DFT-r2SCAN gives MgCu2 intermetallic (space group No. 227) a formation energy from the elements of -0.13 eV per atom. Measurements on it find a formation enthalpy of -33.55 kJ/mol (calorimetry). DFT-PBEsol predicts that PbBeGeO4 (space group Cc) has a formation energy from the elements of -1.89 eV per atom. DFT-r2SCAN predicts that B2Be2O3 (space group No. 141) has a formation energy from the elements of -1.94 eV per atom. DFT-r2SCAN predicts that NbP2 (space group C2/m) has a formation energy from the elements of -0.77 eV per atom. DFT-r2SCAN gives F4MoO2Rb2 (space group No. 40) a formation energy from the elements of -2.79 eV per atom. DFT-r2SCAN predicts that HgZn2 intermetallic (space group No. 65) has a formation energy from the elements of 0.15 eV per atom. DFT-r2SCAN gives IO3Tl (space group No. 160) a formation energy from the elements of -0.56 eV per atom. Measurements on it find a formation enthalpy of -267.4 kJ/mol, or -0.5542 eV/atom (298.15 K, evaluated thermochemical data). r²SCAN+rVV10 predicts that barium thorium sulfide (Ba2ThS6) (space group No. 137) has a formation energy from the elements of -1.95 eV per atom. DFT-r2SCAN predicts that PTeZr2 (space group No. 194) (nonmagnetic calculation) has a formation energy from the elements of -1.08 eV per atom. DFT-r2SCAN predicts that yttrium protactinium aluminum carbide (YPaAl2C3) (space group No. 31) has a formation energy from the elements of -0.48 eV per atom. DFT-r2SCAN gives PdBe12 intermetallic (space group No. 139) a formation energy from the elements of -0.06 eV per atom. DFT-r2SCAN gives zirconium titanium oxide (ZrTiO4) (space group No. 29) a formation energy from the elements of -3.53 eV per atom. When ZrTiO4 (Pbcn) is measured, the formation enthalpy is -2024.1 kJ/mol, or -3.4964 eV/atom (298 K). r²SCAN+rVV10 predicts that rubidium silver telluride (RbAgTe) (space group No. 51) has a formation energy from the elements of -0.68 eV per atom. HSE06+D3 predicts that mercury cadmium chloride (Hg2CdCl4) (space group No. 12) has a formation energy from the elements of -0.91 eV per atom. DFT-r2SCAN gives FO3SrV (space group No. 62) a formation energy from the elements of -3.15 eV per atom. DFT-r2SCAN predicts that LiTc3Pd2 intermetallic (space group No. 160) (nonmagnetic calculation) has a formation energy from the elements of -0.09 eV per atom.